A15 V3Ge (No. 223) by WC → calculated E_gap 0.00 eV [observed: band gap = 0 eV (a metal, no gap)]
Zr3CuP (Cmcm) by DFT-HSE06 → calculated E_gap 0.00 eV
Cd4SeSPo2 (C2) by HISS → calculated E_gap 0.99 eV
ZnCuAg3 (No. 8), same cell size and shape as ZnAuAg3 by HSEsol → calculated E_gap 0.00 eV